{"compound": "Bi1 Ga1 Se3", "space_group": "P1̄", "method": "HSE12s", "calculated widest gap in the density of states around EF [eV]": 0.940, "calculated E_LUMO − E_HOMO [eV]": 0.940}
{"compound": "Ba2SrCaTe4", "space_group": "P2/m", "method": "HSE", "calculated widest gap in the density of states around EF [eV]": 2.259, "calculated E_LUMO − E_HOMO [eV]": 2.259}
{"compound": "NaBiZr2O6", "space_group": "R3", "method": "GGA-PBEsol", "calculated widest gap in the density of states around EF [eV]": 3.202, "calculated E_LUMO − E_HOMO [eV]": 3.202}
{"compound": "CaMg3C4O12", "space_group": "R32", "method": "SCAN+rVV10", "calculated widest gap in the density of states around EF [eV]": 5.614, "calculated E_LUMO − E_HOMO [eV]": 5.614}
{"compound": "O4 Pt1 Sn1", "space_group": "I4₁md", "method": "GGA-PBEsol", "calculated widest gap in the density of states around EF [eV]": 0.735, "calculated E_LUMO − E_HOMO [eV]": 0.735}
{"compound": "B3 Ga2 N5", "space_group": "Cm", "method": "GW (G0W0 from PBE)", "calculated widest gap in the density of states around EF [eV]": 4.041, "calculated E_LUMO − E_HOMO [eV]": 4.041}
{"compound": "Cs2LiIrBr6", "space_group": "P-3m1", "system": "Te substituting for Br, 1 in 18", "method": "HSE", "calculated widest gap in the density of states around EF [eV]": 1.252, "calculated E_LUMO − E_HOMO [eV]": 1.185, "net spin magnetisation per cell [μ_B]": 1, "maximum local spin moment [μ_B]": 0.409}
{"compound": "hexagonal mercuric oxide", "system": "point defect Ge_{O}, 1/12 substitution", "method": "HSE06+D3", "calculated widest gap in the density of states around EF [eV]": 1.210, "calculated E_LUMO − E_HOMO [eV]": 1.210, "experiment": "undoped HgO (montroydite, Pnma): band gap = 1.9 eV"}
{"compound": "As5 Ga5 In1 P1", "space_group": "Pm", "system": "point defect Al_{Ga} (site 4 of 5), 1/10 substitution", "method": "B3PW91", "calculated widest gap in the density of states around EF [eV]": 1.665, "calculated E_LUMO − E_HOMO [eV]": 1.665}
{"compound": "Pb3 Se1 Sn1 Te3", "space_group": "P4mm", "system": "point defect Bi_{Te} (next to 6 Pb), 1/12 substitution", "method": "HSE", "calculated widest gap in the density of states around EF [eV]": 0.314, "calculated E_LUMO − E_HOMO [eV]": 0.000}
{"compound": "antiperovskite Ca₃SnO", "system": "point defect Cl_{Sn}, 1/7 substitution", "method": "GGA-PBEsol", "calculated widest gap in the density of states around EF [eV]": 0.230, "calculated E_LUMO − E_HOMO [eV]": 0.000}
{"compound": "Al1 As2 Ga3 P2", "space_group": "Fmm2", "system": "point defect As_{P}⁰, 32 atoms per supercell", "method": "r²SCAN", "calculated widest gap in the density of states around EF [eV]": 1.576, "calculated E_LUMO − E_HOMO [eV]": 1.576}
{"compound": "F6 Mo1 Ra1", "space_group": "R3̄m", "system": "point defect Cl_{F}, 1/18 substitution", "method": "HSE", "remark": "doubtful: the cells may differ in a second way, such as a distortion that only some of them made, so their differences needn't come from the stated change", "calculated widest gap in the density of states around EF [eV]": 2.106, "calculated E_LUMO − E_HOMO [eV]": 2.106}
{"compound": "CZTS (Cu₂ZnSnS₄)", "space_group": "Pmn2₁", "system": "point defect In_{Sn}, 1/4 substitution", "method": "r²SCAN", "calculated widest gap in the density of states around EF [eV]": 0.712, "calculated E_LUMO − E_HOMO [eV]": 0.000}
{"compound": "Al5 Ga1 N6", "space_group": "P3m1", "system": "point defect V_{Al}⁰ (site 1 of 5), 48 atoms per supercell", "method": "HSE", "calculated widest gap in the density of states around EF [eV]": 1.746, "calculated E_LUMO − E_HOMO [eV]": 1.157, "net spin magnetisation per cell [μ_B]": 2.988, "maximum local spin moment [μ_B]": 0.543}
{"compound": "scheelite-type barium tungstate", "system": "point defect Ru_{W}, 25% Ru doping", "method": "AM05", "remark": "doubtful", "calculated widest gap in the density of states around EF [eV]": 2.069}
{"compound": "Cd1 Mg1 Se4 Zn2", "space_group": "Pmm2", "method": "DD-r2SCANH", "calculated widest gap in the density of states around EF [eV]": 2.813, "calculated E_LUMO − E_HOMO [eV]": 2.813}
{"compound": "Pd4 Sb4 Zr3", "space_group": "I4̄2m", "system": "point defect V_{Sb}⁰ (site 1 of 2), 33 atoms per supercell", "method": "HSE", "calculated widest gap in the density of states around EF [eV]": 0.315, "calculated E_LUMO − E_HOMO [eV]": 0.000, "net spin magnetisation per cell [μ_B]": 1, "maximum local spin moment [μ_B]": 0.192}
{"compound": "Ag2 Ba1 Ge1 S1 Se3", "space_group": "P1", "system": "point defect V_{Ag}⁰ (site 1 of 2), 32 atoms per supercell", "method": "mBEEF", "calculated widest gap in the density of states around EF [eV]": 0.987, "calculated E_LUMO − E_HOMO [eV]": 0.000}
{"compound": "Al1 Ga2 In2 N5", "space_group": "Cm", "system": "point defect C_{N} (next to 2 Ga and 2 In), 1/25 substitution", "method": "HSE", "calculated widest gap in the density of states around EF [eV]": 1.333, "calculated E_LUMO − E_HOMO [eV]": 1.333, "net spin magnetisation per cell [μ_B]": 1, "maximum local spin moment [μ_B]": 0.415}
{"compound": "Ag1 Cl6 Cr1 Rb2", "space_group": "Fm3̄m", "system": "point defect V_{Ag}⁰, 40 atoms per supercell", "method": "HSE", "calculated widest gap in the density of states around EF [eV]": 1.345, "calculated E_LUMO − E_HOMO [eV]": 0.513, "net spin magnetisation per cell [μ_B]": 11, "maximum local spin moment [μ_B]": 2.978}
{"compound": "sodium tetrabromogallate (NaGaBr₄)", "space_group": "Pnma", "system": "point defect Se_{Br} (site 1 of 3), 1/16 substitution", "method": "B3LYP", "calculated widest gap in the density of states around EF [eV]": 2.173, "calculated E_LUMO − E_HOMO [eV]": 1.969, "net spin magnetisation per cell [μ_B]": 1, "maximum local spin moment [μ_B]": 0.548}
{"compound": "Ge5 Se5 Sn3 Te3", "space_group": "Cm", "system": "point defect As_{Se} (site 1 of 4), 1/10 substitution", "method": "HSE", "calculated widest gap in the density of states around EF [eV]": 0.901, "calculated E_LUMO − E_HOMO [eV]": 0.000}
{"compound": "Ag1 P1 Sr1", "space_group": "P6₃/mmc", "system": "point defect Sb_{P}, 1/8 substitution", "method": "r²SCAN", "calculated widest gap in the density of states around EF [eV]": 0.496, "calculated E_LUMO − E_HOMO [eV]": 0.496}
{"compound": "Cd2 Hg1 Mg1 Te4", "space_group": "Pm", "system": "point defect Mgᵢ⁰, 32 atoms per supercell", "method": "vdW-DF2", "calculated widest gap in the density of states around EF [eV]": 0.554, "calculated E_LUMO − E_HOMO [eV]": 0.554}
{"compound": "O6 Sn1 Ti2", "space_group": "P3̄1m", "system": "point defect Zr_{Ti}, 1/6 substitution", "method": "r2SCAN+D3(BJ)", "calculated widest gap in the density of states around EF [eV]": 2.432, "calculated E_LUMO − E_HOMO [eV]": 2.432}
{"compound": "calcium molybdate (CaMoO₄)", "space_group": "I4₁/amd", "system": "point defect V_{O}⁰, 48 atoms per supercell", "method": "HSE", "calculated widest gap in the density of states around EF [eV]": 3.041, "calculated E_LUMO − E_HOMO [eV]": 2.243, "experiment": "undoped CaMoO4 (I41/a): band gap = 3.87 eV (powder, optical band gap)"}
{"compound": "Al1 O6 Sb1 Sr2", "space_group": "Fm3̄m", "system": "point defect V_{Sb}⁰, 40 atoms per supercell", "method": "LAK", "calculated widest gap in the density of states around EF [eV]": 3.610, "calculated E_LUMO − E_HOMO [eV]": 0.000}
{"compound": "Tl2PbHfSe4", "space_group": "C2/c", "system": "neutral Hf vacancy, 32-atom cell", "method": "GGA-PBEsol", "calculated widest gap in the density of states around EF [eV]": 0.369, "calculated E_LUMO − E_HOMO [eV]": 0.000}
{"compound": "YSc6N7", "space_group": "Immm", "system": "S substituting for N (site 4 of 4), 1 in 14", "method": "HSE", "calculated widest gap in the density of states around EF [eV]": 0.886, "calculated E_LUMO − E_HOMO [eV]": 0.000}
{"compound": "Ge7 Si3", "space_group": "Cm", "method": "B3LYP", "calculated widest gap in the density of states around EF [eV]": 1.471, "calculated E_LUMO − E_HOMO [eV]": 1.471}
{"compound": "K4 Nb1 O12 Ta3", "space_group": "Im3̄m", "system": "vanadium substituting for Ta, 1/6 substitution", "method": "r²SCAN", "calculated widest gap in the density of states around EF [eV]": 2.490, "calculated E_LUMO − E_HOMO [eV]": 2.490}